[r²SCAN+SOC] SnCuO₂ [P4mm, tetragonal], two-dimensional crystal, 2-layer stack (remark: doubtful): electronic density of states near the Fermi level (within about 0.2 eV) = 0.234 states/eV per atom
[PBE+D3(BJ)] rock-salt NaCl [Fm-3m], (110) surface, 16.1 Å film: CBM depth below vacuum = 1.96 eV [experiment: NaCl (Fm-3m): electron affinity 0.8 eV (published photoelectric threshold minus luminescence-excitation gap)]
[PET-OMat-S+D3(BJ) (machine-learned potential)] Sb2SeTe2 [R3m]: ΔEf = -0.16 eV/atom
[RPBE] Sb₂Te₃, neutral tellurium vacancy (V_{Te}) (6-fold site) in a sheet, with -2% equibiaxial in-plane strain applied to a 45-atom cell: work function Φ = 4.13 eV
[PBE] AlGaNAs [P3m1, trigonal], (11-20) slab, film thickness 10.8 Å: surface energy γ = -0.05 J/m2
[LDA] ZnO [Immm, orthorhombic], neutral zinc vacancy (V_{Zn}), biaxially strained by -1% in the (110) plane, cell of 32 atoms: total magnetization of the cell = 1.968 μ_B, max. atomic spin moment ms = 0.144 μ_B
[PBE+D3(BJ)] TiSSe [R3m, rhombohedral], two-dimensional crystal, 5-layer stack (remark: doubtful): E_vac − E_VBM = 5.90 eV
[revTPSS] hP12-WB₂, neutral tungsten vacancy (V_{W}), supercell size: 48 atoms: electronic density of states near the Fermi level (within about 0.4 eV) = 0.265 states/eV per atom
[HSE06@PBE] BN, (110)-oriented slab, film thickness ~9 Å: CBM depth below vacuum = 3.81 eV
[PBEsol] NiAs-type NiBi: average volume per atom = 18.8 Å^3/atom
[PBE] HfNBr [Pmmn, orthorhombic], two-dimensional crystal, 1L: CBM depth below vacuum = 3.96 eV
[rVV10] SnGe₃SSe₃ [Pm, monoclinic]: average volume per atom = 25.2 Å^3/atom
[MACE-MPA-0 (machine-learned potential)] TaTiO₄ [I-4m2, tetragonal]: average volume per atom = 12.5 Å^3/atom
[LDA] SnF₄ [I4/mmm, tetragonal], oxygen-for-fluorine substitution (O_{F}) (1-fold site), biaxial ε∥ = +0.8% on (001), 5% O (remark: doubtful: differences from other cells or methods may come from unequal k-meshes, smearings or other settings): max. atomic spin moment ms = 0.872 μ_B
[PBE] LaYO3 [P3m1], (11-20) surface, 3.8 Å film: CBM depth below vacuum = 1.58 eV
[PET-OMAD-S (machine-learned potential)] Al₆GaInAs₈ [Imm2, orthorhombic]: enthalpy of mixing ΔH_mix from the Amm2 end members GaAl₃As₄ and InAl₃As₄ = 1.410 meV/atom